First-principles data

Crystal & Space group & expt. & Method & Calculated smallest direct gap [eV] \\
\hline
LaGaOS2 & Pca21 & LaGaOS2 (Pbcm): band gap 3.0 eV (diffuse reflectance) & DFT-LDA & 2.368 \\